Computed values

We ran harmonic transition-state theory on RPBE//rev-vdW-DF2 on the CH<sub>3</sub>OH + O → CH<sub>3</sub>O + OH reaction with all species adsorbed on W(110) and found that its log10 of the backward rate constant in s⁻¹ (300 °C, per site at unit coverages) is 9.9.
We ran transition-state theory on r2SCAN+rVV10 on the reaction SiCl4(g) → SiCl3* + Cl* (dissociative adsorption) at two neighbouring atoms of a step's edge (bare Si and bare Si) on 4H-SiC(000-1) with single-bilayer steps and hydrogen passivation everywhere but the reaction site (A = 2.62 nm² per surface cell) (remark: this method missed its lab check on barriers; a spin crossing wasn't calculated; its electronic state is in doubt) and found that its log10 of the rate constant of crossing the barrier in s⁻¹ (from the adsorbed state, 1100 °C) is 10.9.
We ran rev-vdW-DF2 on the reaction 5 TaF5(g) + 37/8 Si2Cl6(g) + 111/8 H2(g) → Ta5Si3(s) + 25/4 SiF4(g) + 111/4 HCl(g) (remark: this method missed its lab check, putting depositions too far uphill) and found that its electronic reaction energy is 10.99 eV, its reaction free energy with each gas at 1 bar (200 °C) is 4.37 eV, its reaction free energy with each gas at 1 bar (300 °C) is 2.99 eV and its reaction free energy with each gas at 1 bar (400 °C) is 1.64 eV.
When CsCl-type IrAl is calculated with PBEsol, the lattice constant a is 2.9892 Å. Measurements on it find a = 2.987 Å.
We ran r2SCAN+rVV10 on 1T-PtSe<sub>2</sub> monolayer, free-standing, with one top-side Se point vacancy and one Ga atom (landing site for approach from below) (remark: this method missed its lab check) and found that its height above the sheet's mid-plane is -2.87 Å.
We ran RPBE on rescaled r2SCAN geometries on a free-standing 0.61 nm diameter [111] nanowire of Al3Sc (Pm-3m) (12 atoms per repeat, as Al9Sc3) (remark: functionals differ widely on its moments) and found that its density of states at the Fermi level is 0.963 states/(eV atom).
We ran r²SCAN on slip by [100] on (013) in MoSi<sub>2</sub> (molybdenum silicide) (I4/mmm) (interplanar spacing 2.00 Å at the slip plane) and found that its slip vector length is 3.202 Å.
We ran rev-vdW-DF2 on Al(CH<sub>3</sub>) on the (111) surface of molybdenum and found that its net Bader charge on the adsorbate is 0.19 e, its work function change on adsorption (one adsorbate per 1.2 nm²) is -0.19 eV and its highest harmonic wavenumber of the adsorbate is 2936 cm-1.
When the reaction cyclo[CH(O)CHCH2CH2CHCH]* → cyclo[CH(O)CHCH2CHCHCH]* + H* on Ir(211) is calculated with harmonic transition-state theory on rev-vdW-DF2 (remark: this method missed its lab check on barriers), the log10 of the forward rate constant in s⁻¹ (200 °C) is 11.6, the log10 of the forward rate constant in s⁻¹ (300 °C) is 11.8, the log10 of the forward rate constant in s⁻¹ (400 °C) is 12.0 and the log10 of the backward rate constant in s⁻¹ (300 °C, per site at unit coverages) is 4.2.
When monoclinic P21/c HfO<sub>2</sub> co-doped with Y (12.5%) and Nb (12.5%) on the cation sublattice (relaxed lattice parameters and positions (zero stress), one Hf<sub>24</sub>Y<sub>4</sub>Nb<sub>4</sub>O<sub>64</sub> SQS, no configurational averaging) is calculated with HSE06 on r2SCAN+rVV10 geometries (remark: not checked against measurements), the energy relative to the polar Pca21 phase is -46.9 meV per formula unit.
We ran r2SCAN on r2SCAN+rVV10 geometries on a surface Si atom (bonded to 3 O, and to C of the adsorbate; 1.6 Å below the adsorbate-free surface's top heavy atom) beside reacted C2H2 (turned into C2H3O (with OH from the slab, on Si)) on α-cristobalite SiO2(101) with 4.9 single silanols per nm² (coverage 0.61 per nm²) (remark: other products may be lower) and found that its Bader charge of Si (ground state) is 3.14 e and its Bader charge of Si (with the core hole, counting its charge) is 3.07 e.
When a chlorine interstitial defect in B-Ta<sub>2</sub>O<sub>5</sub> is calculated with r²SCAN (remark: this charge state isn't settled), the Bader charge of the Cl atom (defect charge +5) is 1.87 e and the Bader charge of the Cl atom (defect charge +3) is 1.01 e.
We ran rev-vdW-DF2 on Si-terminated C49-TiSi<sub>2</sub>(021) (unit cell with a < c < b) with an adsorbed layer of N(CH<sub>3</sub>)<sub>2</sub> (in-plane cell area 1.36 nm²) (remark: the surface itself rearranges; may be far too high, as forms that rebuild the surface were set aside) and found that its work function (6.6 per nm²) is 3.02 eV, its mean Bader charge per adsorbate (6.6 per nm²) is -0.79 e, its work function (7.4 per nm²) is 3.07 eV and its mean Bader charge per adsorbate (7.4 per nm²) is -0.78 e.
We ran r2SCAN + Landauer transport on the fcc Rh(111)/CsCl-type NiAl(110) interface (stack given from the bottom up, 13/7 in-plane cell matching, maximum strain 0.8%, parallel close-packed rows) (remark: this method missed its lab check on sharp joins of pure metals; an idealized interface; it has moments that may be an artifact) and found that its specific resistance is 0.643 fΩ m², its mean electron reflection probability (incident from the lower Rh) is 66.6 %, its mean electron reflection probability (incident from the upper NiAl) is 28.3 % and its Landauer conductance per area is 0.7383 ×10¹⁵ S/m².
When H<sub>3</sub>PO<sub>4</sub>-assisted hydrolysis of the Si–N bond in the silicon nitride cluster model Si(NH<sub>2</sub>)F<sub>2</sub>-NH<sub>2</sub> in aqueous solution (with 3 extra explicit water molecules and 1 M etchant, via an associative route) is calculated with r2SCAN-D4/SMD//B3LYP-D4 (remark: this method missed its lab check), the Gibbs energy of the third intermediate relative to the separated reactants (adduct, 25 °C) is -88.5 kJ/mol, the Gibbs energy of the fourth intermediate relative to the separated reactants (adduct, 25 °C) is -97.8 kJ/mol, the Gibbs energy of the fifth transition state relative to the separated reactants (Si-O breaks, 25 °C) is -43.8 kJ/mol, the Gibbs energy of the fifth intermediate relative to the separated reactants (adduct, 25 °C) is -63.9 kJ/mol, the Gibbs energy of the sixth transition state relative to the separated reactants (Si-O forms and H transfer, 25 °C) is -44.3 kJ/mol and the Gibbs energy of the sixth intermediate relative to the separated reactants (adduct, 25 °C) is -93.0 kJ/mol.
When a molybdenum-for-gallium substitution in hexagonal GaN (defects of charge +3 at 1×10²⁰ cm⁻³, no scattering by free electrons or holes, mean over crystal directions) is calculated with PBEsol (partly with r2SCAN force constants) + T-matrix and Boltzmann transport (remark: the same calculation in r2SCAN missed its lab check on dopants that give free carriers; the defect's scattering is probably a little low; from a small supercell, whose images affect the defect strongly), the lattice thermal conductivity at 200 K is 181 W/(m K), the lattice thermal conductivity at 400 K is 87.7 W/(m K) and the lattice thermal conductivity at 600 K is 60.3 W/(m K).
When a free-standing (011) film of 8 cation layers cut from polar orthorhombic (Pca21) HfO2 (polar axis c, with 1 × (OH⁻ added on the positive face and H⁺ added on the negative face) per 37 Å² cell) is calculated with r2SCAN on r2SCAN+rVV10 geometries (remark: not checked against measurements; rough, as the bare film leaves this phase), the energy change from the bare film (per pair of charges put on the faces, taking up H2O, negative if favorable) is -1.200 eV.
We ran ωB97M-V//ωB97X-D3(BJ) on gaseous TaMe (name: methyltantalum) and found that its Ta 6s share of the orbital emptied by vertical ionization is 77 %, its Ta 5d share of the orbital emptied by vertical ionization is 18 % and its root-mean-square radius of the orbital emptied by vertical ionization is 1.9 Å.
When the reaction Si-H* + HfCl4 → Si-HfCl3* + HCl on Si(100)-2×1:H, with a single H on every dimer atom (A = 1.18 nm² per cell) is calculated with HSE06-D3(BJ)//r2SCAN+rVV10 (remark: r2SCAN+rVV10 missed its lab check on barriers), the activation barrier (from the adsorbed state) is 1.63 eV and the transition-state energy (relative to the separated reactants) is 0.94 eV.
We ran r2SCAN on HSE06 geometries on a copper-for-silicon substitution in Si<sub>2</sub>N<sub>2</sub>O (Cmc2<sub>1</sub>) (charge 0, spin 3/2, about C1 symmetry, nucleus: N with 2 Si at 1.68 to 1.69 Å and 1 Cu at 1.87 Å, 1.87 Å from the atom with the most spin) and found that its quadrupole coupling eQVzz/h of ¹⁴N is -1.89 MHz and its net spin on the atom (in its Voronoi cell) is 0.306 electrons.
We ran r2SCAN+rVV10//rev-vdW-DF2 on SiBr<sub>2</sub>CH<sub>3</sub>* dissociation to SiBrCH<sub>3</sub>* + Br* over Si-terminated TiSi(210) (lattice constants b < c < a) (remark: the same calculation in rev-vdW-DF2 missed its lab check) and found that its activation barrier from the adsorbed reactant is 0.11 eV.
We ran scalar-relativistic r2SCAN on the oxygen–phosphorus neutral-atom pair in isolation (lowest-lying state found, unrestricted orbitals) and found that its net number of unpaired spins (0.8 Å apart) is 1, its net number of unpaired spins (0.9 Å apart) is 1, its net number of unpaired spins (1 Å apart) is 1, its net number of unpaired spins (1.1 Å apart) is 1, its net number of unpaired spins (1.2 Å apart) is 1 and its net number of unpaired spins (1.3 Å apart) is 1.
We ran r²SCAN on an O atom (bonded to 1 In and 2 Ga; 2.56 Å from the defect) at an O vacancy holding one H (charge +1; as H on metal; the missing O was bonded to 1 In and 3 Ga; nearest metals Ga at 2.0 Å, In at 2.3 Å, Ga at 2.4 Å, Ga at 2.9 Å and In at 3.6 Å) in amorphous indium-gallium oxide (1:5 In:Ga) (remark: not checked against measurements; a learned potential made the glass; without the cell's charged background, about 0.2 eV higher per unit of positive charge; with the core hole its sign may differ) and found that its initial-state O 1s binding-energy shift (relative to its element's mean in the defect-free film) is 0.03 eV and its initial-state O 1s binding-energy shift (relative to the same atom without the defect) is 0.09 eV.
We ran ωB97M-V//PBE0-D3(BJ) on the gas-phase reaction GeMe2(OMe)2 → GeMe(OMe)2 + Me and found that its bond dissociation enthalpy at 298 K is 338.5 kJ/mol, its Gibbs energy of reaction at 298 K and 1 bar is 288 kJ/mol, its Gibbs energy of reaction at 500 K and 1 bar is 253 kJ/mol and its Gibbs energy of reaction at 700 K and 1 bar is 218 kJ/mol.